Calculated properties

SC16 gallium(III) arsenide in Pa-3, cubic, +1% uniaxial deformation along [110] by r2SCAN → volume 21 A^3/atom [measured: unstrained GaAs (F-43m): volume = 22.59 Å³/atom (diffraction)]
Pt7In3 in C2/m, monoclinic, under an applied pressure of 5 GPa by PET-OMat-S (machine-learned potential) → volume 16 A^3/atom
Li5PS4Cl2 in Amm2, orthorhombic, -1.5% uniaxial deformation along [010] by PBEsol → volume 18 A^3/atom
ScAl2Ga2N5 in Imm2, orthorhombic, Imm2 ordering, 40% unlike pairs by MACE-MPA-0 (machine-learned potential) → volume 12 A^3/atom